DFT results

AlB2N3 [Cm], +2% biaxial strain in the (001) plane by r2SCAN+rVV10 → volume 8.9 Å³/atom
YZnIn₂ [C2/m] by hybrid DFT (HSE06) → volume 22.6 Å³/atom
CsNaCdSnS₄ [I4̄] by PET-OMAD-S (machine-learned potential) → volume 28.2 Å³/atom
Ge₄SnTe₅ [Immm] by hybrid DFT (HSE06) → volume 27.6 Å³/atom
Pt₃Cu [P4/mmm] by DFT (PBEsol) → volume 14.2 Å³/atom
ZrCuSiAs-type LaZnAsO by hybrid DFT (HSE06) → volume 19.1 Å³/atom
Ga₂SnSi₃O₁₁ [P1] by rVV10 → volume 13.9 Å³/atom
SrCuAl3 [Fmm2] by AM05 → volume 19.9 Å³/atom
Zn₃STeSe [Cc] by PET-OMAD-S (machine-learned potential) → volume 22.9 Å³/atom
Mg₃Ir₂RhAl₃ [P6̄2m] by DFT-LDA → volume 15.0 Å³/atom
InGa₅P₃Bi₃ [P3m1] by DFT (PBEsol) → volume 26.3 Å³/atom
InAlPAs [Pmc2₁] by optB88-vdW → volume 24.7 Å³/atom
NaLi₂TaO₄ [C2/m] by DFT-LDA → volume 10.1 Å³/atom
In₄AlP₂N₃ [Imm2] by DFT (PBEsol) → volume 17.8 Å³/atom
ilmenite NiTiO₃, +4.5% strain applied along the [11̄00] axis by hybrid DFT (HSE06) (remark: not the ground state) → volume 10.2 Å³/atom; vs observed: unstrained NiTiO3 (R-3): volume 10.08 Å³/atom (diffraction)
TaNi₅ [P6̄2m], -4.5% strain applied along the [0001] axis by DFT (PBEsol) → volume 11.2 Å³/atom
Hg₂Zn₂SeS₃ [C2] by Stillinger-Weber (force field) → volume 23.2 Å³/atom
Cu4As [I4/m], -2.4% uniaxial strain along [110] by DFT (PBEsol) → volume 12.2 Å³/atom
HgO₂ [Pa3̄] by BLYP → volume 15.2 Å³/atom; vs observed: HgO2 (Pbca): volume 14.62 Å³/atom (diffraction)
Mg₂CdZnO₄ [P4̄m2] by DFT (r2SCAN) → volume 12.8 Å³/atom
HfNi₂Si₂ [I4/mmm] by DFT-LDA → volume 12.9 Å³/atom
monoclinic RbCN by DFT (PBEsol) → volume 26.0 Å³/atom
Ca2Cu2PAs [P-6m2], -1.6% uniaxial strain along [1-100] by hybrid DFT (HSE06) → volume 19.2 Å³/atom
BiSI [P3m1] by HSE06+D3 → volume 33.4 Å³/atom; vs observed: BiSI (Pnma): volume 29.62 Å³/atom (diffraction)
MgSn₃Se₄ [Cmmm] by CAM-B3LYP → volume 26.9 Å³/atom
InGaN₂ [Cm] by DFT (PBEsol) → volume 13.3 Å³/atom
GaAl₃PAs₃ [Pmm2] by DFT (r2SCAN) → volume 22.2 Å³/atom
CsRbCa₂Sb₂ [P4mm] by optB88-vdW → volume 42.1 Å³/atom
Ba₂SrRuO₆ [R3̄] by DFT (r2SCAN) (remark: not the ground state) → volume 15.5 Å³/atom
Pt5Au [Cmmm] by BLYP → volume 17.1 Å³/atom
Ta8Ga [I4/mmm] by DFT (PBEsol) → volume 17.4 Å³/atom
Pt₂NiSi₆ [P3̄m1] by DFT (PBEsol) → volume 15.0 Å³/atom